DFT results

We ran GGA-PBEsol on BaPt4Cd in F-43m (-1% biaxial strain in the (001) plane) (remark: without LO-TO splitting) and found that its highest zone-center phonon is 212 cm⁻¹.
We ran GGA-PBEsol on Rb2Cd2F4BrCl in I4mm (at 0.5 GPa) (remark: without LO-TO splitting) and found that its highest zone-center phonon is 419 cm⁻¹.
We ran HSE on tetragonal RbK2ReO4 in #82 (biaxially strained by -1.6% in the (001) plane) (remark: without LO-TO splitting) and found that its highest zone-center phonon is 888 cm⁻¹.
We ran SevenNet-l3i5 (machine-learned potential) on tetragonal Cd4BeS5 in #119 (remark: without LO-TO splitting) and found that its highest zone-center phonon is 528 cm⁻¹.
We ran LDA on TiMnTe4 in P-3m1 (remark: without LO-TO splitting) and found that its highest zone-center phonon is 285 cm⁻¹.
We ran PET-OMAD-S (machine-learned potential) on wurtzite SiC (shear strain of +3.6% between the [11-20] and [1-100] directions) (remark: without LO-TO splitting) and found that its highest zone-center phonon is 842 cm⁻¹. Experimentally, unstrained SiC (3-layer polytype, F-43m) has a highest zone-centre phonon of 795 cm⁻¹ (Raman).
We ran HSE on tetragonal Mg3Sc4Ru in #123 (remark: without LO-TO splitting) and found that its highest zone-center phonon is 309 cm⁻¹.
We ran r²SCAN on rhombohedral CuPtF6 in #148 (+2% [0001] uniaxial strain, lateral dimensions fixed) (remark: without LO-TO splitting) and found that its highest zone-center phonon is 566 cm⁻¹.
When rhombohedral Ni5Pb in #155 is calculated with MACE-MPA-0 (machine-learned potential) (remark: without LO-TO splitting), the highest zone-center phonon is 227 cm⁻¹.
We ran r²SCAN on trigonal SrGeTeO6 in #149 (remark: without LO-TO splitting) and found that its highest zone-center phonon is 715 cm⁻¹.
When tetragonal In2B3N5 in #119 (at a pressure of 2 GPa) is calculated with PET-OMat-S (machine-learned potential) (remark: without LO-TO splitting), the highest zone-center phonon is 1027 cm⁻¹.
We ran r²SCAN on rhombohedral HgBe3S3Se in #160 (remark: without LO-TO splitting) and found that its highest zone-center phonon is 646 cm⁻¹.
We ran r²SCAN on trigonal Pb3Sn3S2Se4 in #164 (+2.25% [1-100] uniaxial strain, lateral dimensions fixed) (remark: without LO-TO splitting) and found that its highest zone-center phonon is 222 cm⁻¹.
We ran GGA-PBEsol on triclinic Li2ScTlS2Se2 in #1 (uniaxially strained by -1.5% along [010]) (remark: without LO-TO splitting) and found that its highest zone-center phonon is 368 cm⁻¹.
When Ag4IClBr2 in I-4 is calculated with r²SCAN (remark: without LO-TO splitting), the highest zone-center phonon is 175 cm⁻¹.
We ran r²SCAN on Ga4AlPAs4 in R3m (-2.25% biaxial strain in the (0001) plane, other dimensions held) (remark: without LO-TO splitting) and found that its highest zone-center phonon is 453 cm⁻¹.
We ran GGA-PBEsol on rhombohedral TiVC in #166 (remark: without LO-TO splitting) and found that its highest zone-center phonon is 705 cm⁻¹.
When tetragonal Na3PO4 in #121 is calculated with HSE (remark: without LO-TO splitting), the highest zone-center phonon is 1020 cm⁻¹.
When monoclinic Zn6TeS4Se in #8 is calculated with GGA-PBEsol (remark: without LO-TO splitting), the highest zone-center phonon is 326 cm⁻¹.
We ran r²SCAN on trigonal GaB3As3Sb in #156 (remark: without LO-TO splitting) and found that its highest zone-center phonon is 663 cm⁻¹.
When tetragonal MgZn2Se3 in #119 (biaxially strained by -3% in the (001) plane) is calculated with GGA-PBEsol (remark: without LO-TO splitting), the highest zone-center phonon is 338 cm⁻¹.
When ZnInGaGeN4 in Pm (on the lattice of ZnInGaSnN4) is calculated with PET-OMAD-S (machine-learned potential) (remark: without LO-TO splitting), the highest zone-center phonon is 657 cm⁻¹.
When orthorhombic Sn3Si6C in #44 (at a pressure of 4 GPa) is calculated with r²SCAN (remark: without LO-TO splitting), the highest zone-center phonon is 520 cm⁻¹.
When monoclinic Sn4AsI5 in #12 is calculated with PET-OMat-S (machine-learned potential) (remark: without LO-TO splitting), the highest zone-center phonon is 145 cm⁻¹.